Simulation summary

Q: What does HSE06 give for RaAlInTe4 in I222 (+2.4% uniaxial strain along [100], other dimensions held)?
A: The calculated electronic band gap is 2.06 eV.

Task: estimate the HSE06 result for Sn2MgO2Cl2 in C2/m.
Answer: calculated electronic band gap 2.96 eV

Task: estimate the HSE06 result for Ag2S4SiSr in I222.
Answer: calculated electronic band gap 1.73 eV
When Ag2S4SiSr (tetragonal Ag2BaGeS4 type, I-42m) is measured, the band gap is 2.08 eV (powder, diffuse reflectance).

Q: What does B1WC give for AgTeTl in P4/nmm?
A: The calculated electronic band gap is 1.14 eV.

Q: What does DSH give for Al2B2InN5 in Imm2 (ε = +3% along [001], all other strain components zero)?
A: The calculated electronic band gap is 3.90 eV.

Q: What does HSE06 give for Cd3MgS2Se2 in Pm?
A: The calculated electronic band gap is 2.10 eV.

Q: What does HSE06 give for AgPPd in F-43m?
A: The calculated electronic band gap is 0.00 eV.

Task: estimate the HSE12 result for Cu3Sn4 in C2/m ([100]–[010] shear strain: +1.12%).
Answer: calculated electronic band gap 0.00 eV

Task: estimate the HSE06 result for MgS2Zn in I-42d.
Answer: calculated electronic band gap 3.94 eV

Task: estimate the HSE06 result for BInN2 in P-4m2 ((110) biaxial strain, ε = -1.5%).
Answer: calculated electronic band gap 2.05 eV

Task: estimate the AM05 result for Cs5F4Br in C2/m.
Answer: calculated electronic band gap 4.30 eV

Q: What does LDA give for Ba2CoCu2O2Se2 in I4/mmm?
A: The calculated electronic band gap is 0.00 eV.

Q: What does LDA give for In4Al3P4As3 in R3m?
A: The calculated electronic band gap is 0.74 eV.

Task: estimate the HSE06 result for O16TaV3Zn6 in Cm.
Answer: calculated electronic band gap 4.68 eV

Task: estimate the rev-vdW-DF2 result for AsBGaN in P-6m2 ((0001) biaxial strain, ε = -0.5%) (remark: doubtful: the gap is so narrow that the bands may be crossed or inverted).
Answer: calculated electronic band gap 0.13 eV

Task: estimate the rVV10 result for vanadium pentasulfide (V2S5) in P2_1/m (+1% biaxial (001) strain at constant perpendicular cell length) (remark: doubtful: the gap is so narrow that the bands may be crossed or inverted).
Answer: calculated electronic band gap 0.06 eV

Task: estimate the HSE06 result for Hg4Ag3 in I4/mmm.
Answer: calculated electronic band gap 0.00 eV

Task: estimate the GFN1-xTB (tight binding) result for AlB3N4 in P-4m2 (at p = 12 GPa).
Answer: calculated electronic band gap 2.40 eV

Task: estimate the M08-SO result for Al2SeSn in I-42d ((110) biaxial strain, ε = +3%).
Answer: calculated electronic band gap 2.92 eV

Q: What does optB88-vdW give for Cd5La in P6/mmm (in the LaAg5 lattice)?
A: The calculated electronic band gap is 0.00 eV.

Q: What does evGW0@r²SCAN give for AlAs3Ga2InSb in Cm ((100) biaxial strain, ε = -1%)?
A: The calculated electronic band gap is 1.18 eV.

Q: What does HSE06 give for HfSn2 in Cmcm ((001) biaxial strain, ε = -1.5%)?
A: The calculated electronic band gap is 0.00 eV.

Task: estimate the HSEsol result for K3NaSe2 in P-4m2.
Answer: calculated electronic band gap 2.79 eV

Q: What does r²SCAN+SOC give for AgAuCuIn in P4_2/mmc?
A: The calculated electronic band gap is 0.00 eV.

Task: estimate the r²SCAN50 result for Hg4SSeTe2 in Amm2.
Answer: calculated electronic band gap 2.12 eV

Task: estimate the DD-r²SCANH result for AsBiCa2K2 in P4mm.
Answer: calculated electronic band gap 2.20 eV

Task: estimate the LDA result for BiRh4Sb3Zr4 in P-43m.
Answer: calculated electronic band gap 1.22 eV

Q: What does HSE06 give for magnesium hexafluorotitanate (MgTiF6) in R-3?
A: The calculated electronic band gap is 6.94 eV.

Task: estimate the HSE06 result for hafnium(IV) nitride (Hf3N4) in C2/m ((001) biaxial strain, ε = -1.5%).
Answer: calculated electronic band gap 1.81 eV
Experimentally, unstrained Hf3N4 (I-43d) has a band gap of 2.05 eV (soft X-ray absorption and emission spectroscopy).

Q: What does r²SCAN give for BaCaSi2Zn2 in P-3m1 (in the BaCaZn2Ge2 lattice)?
A: The calculated electronic band gap is 0.00 eV.

Task: estimate the r²SCANh result for AlS in R-3m.
Answer: calculated electronic band gap 2.20 eV

Q: What does GW (G0W0 from r²SCAN) give for Al4As4HgSe in R3m?
A: The calculated electronic band gap is 2.04 eV.